1. Si: silicon with 2 C, 1 Ge and 1 H added, and 1 Si removed, in charge state −1, structure fd0318: our DFT code (PBEsol) energy relative to the starting structure -1.48 eV
2. silicon in the (001) face of germanium at +1.8 percent strain with the bismuth chemical potential set to Δμ = −0.08 eV: r²SCAN excess surface free energy per unit area 0.386 J/m², surface-clearing potential -0.758 eV, average surface stress f -0.205 N/m, margin to a phase boundary 0.68 eV, E_segr 0.0765 eV
3. −2%-strained, O-bridged dimer structure H₃C–Si–O–Si–OH: Quantum ESPRESSO (PBE, equivalent core) Si(2p) core-electron binding energy shift at the left atom 1.37 eV, Si 2p core-level shift of the right atom 1.85 eV
4. monoclinic Pb₂UO₅ (lead uranium oxide) in P2/m, no. 10: r²SCAN ΔE_f -2.2 eV per atom
5. hexagonal TaSi₂: r²SCAN calculated bandgap 0.0 eV; vs experimental value: band gap 0 eV (a metal, no gap)
6. cubic ordered CsI₀.₅Cl₀.₅ in Fm3̄m, no. 225: r²SCAN+rVV10 mean atomic volume 41 Å3/atom
7. SrMgOsO6 in P-31c: r²SCAN+rVV10 net spin moment 0.0 Bohr magnetons per atom
8. tetragonal intermetallic Ba₂CaPd₂ in P4/mbm, no. 127: r²SCAN mean atomic volume 32 Å3/atom
9. CeSbH in P63/mmc: r²SCAN+rVV10 ΔE_f -0.9 eV per atom
10. 1 µm of AlGa3As4, doped to 1e15 cm⁻³: VASP (mBJ) (remark: an upper limit) log10(J_tunnel) at V_BR -20 A/cm²
11. orthorhombic Ti₅Nb₅Ge₆ (titanium niobium germanide) in Amm2, no. 38: r²SCAN net spin moment 0.0 Bohr magnetons per atom
12. Ag on Ag(100), at 230 K and 0.05 ML/s: VASP (PBE) step-edge descent barrier 0.585 eV, log10 island density (cm^-2) 12.88, uncovered seed fraction at 1 ML 30.3 %, proportion of atoms substituted into the seed layer by exchange 0.0 %
13. Cu on Pd(100) at −2% strain, at 380 K and 0.5 ML/s: VASP (PBE) step-edge descent barrier 0.490 eV, log10 island density (cm^-2) 12.82, uncovered seed fraction at 1 ML 1.45 %, proportion of atoms substituted into the seed layer by exchange 0.0 %
14. rhombohedral SrSiF₆ in R3̄m, no. 166: a learned potential, on slabs that it relaxed and DFT didn't Wulff-averaged surface energy from slabs optimized by a machine learning interatomic potential without DFT relaxation 0.43 J/m², surface area share of the dominant form in the equilibrium morphology (slabs relaxed by ML potential, not DFT) 74 %, flatness of the Wulff construction from slabs optimized with a machine-learned interatomic potential and not with DFT 1, Wulff shape elongation (MLIP-relaxed slabs, no DFT relaxation) 1.85, Wulff particle sphericity Ψ (surface slabs relaxed by a machine-learning force field, not DFT) 0.86
15. CuInSe2, doped with 10^16 cm⁻³ Cd, grown at 900 °C with anion share 1 and copper share 1: VASP (PBEsol with hybrid band edges) log10 p (cm^-3) 17.76, log10 of the compensating charge concentration in cm⁻³ 20.78, thermodynamic supersaturation -1.39 eV
16. orthorhombic ordered Pd₂Sb₀.₅P₀.₅ in Cmc2₁, no. 36: r²SCAN net spin moment 0.0 Bohr magnetons per atom